crystal  symmetry  observed  method  remark  result
LuNi  Pnma  formation enthalpy = -95 kJ/mol (give or take 0.023, by high-temperature direct synthesis calorimetry)  B3LYP  -  E_form -0.6 eV/atom
BiO(IO3)  Pca2_1  volume = 14.96 Å³/atom (296 K, diffraction)  DFT (LDA)  -  mean atomic volume 14 A^3/atom
monazite SmPO4  -  -  r2SCAN0  of the electrons alone, at long wavelengths  RI 1.75; optical birefringence 0.0567
NbSe3  P2_1/m  Young's modulus = 250 GPa (298 K, along chain axis, vibrating reed)  DFT-PBEsol  -  G_iso 21.8 GPa; isotropic modulus of elasticity E 54.9 GPa; orientation-averaged Poisson's ratio 0.257; single-crystal elastic constant C11 38.7 GPa; single-crystal elastic constant C12 13.6 GPa; single-crystal elastic constant C13 23.1 GPa
monoclinic NaSbS2  -  -  HSE06+D3  -  E_form -0.8 eV/atom
La2O2Te  I4/mmm  -  BEEF-vdW  -  E_form -3.0 eV/atom
claudetite (As2O3)  P21/c  cohesive energy = 4.1007 eV per atom (claudetite, 0 K)  DFT-r2SCAN  -  crystal cohesive energy 4.12 eV/atom
LiNO3  R-3c  -  DFT (LDA)  -  calculated smallest direct gap 3.48 eV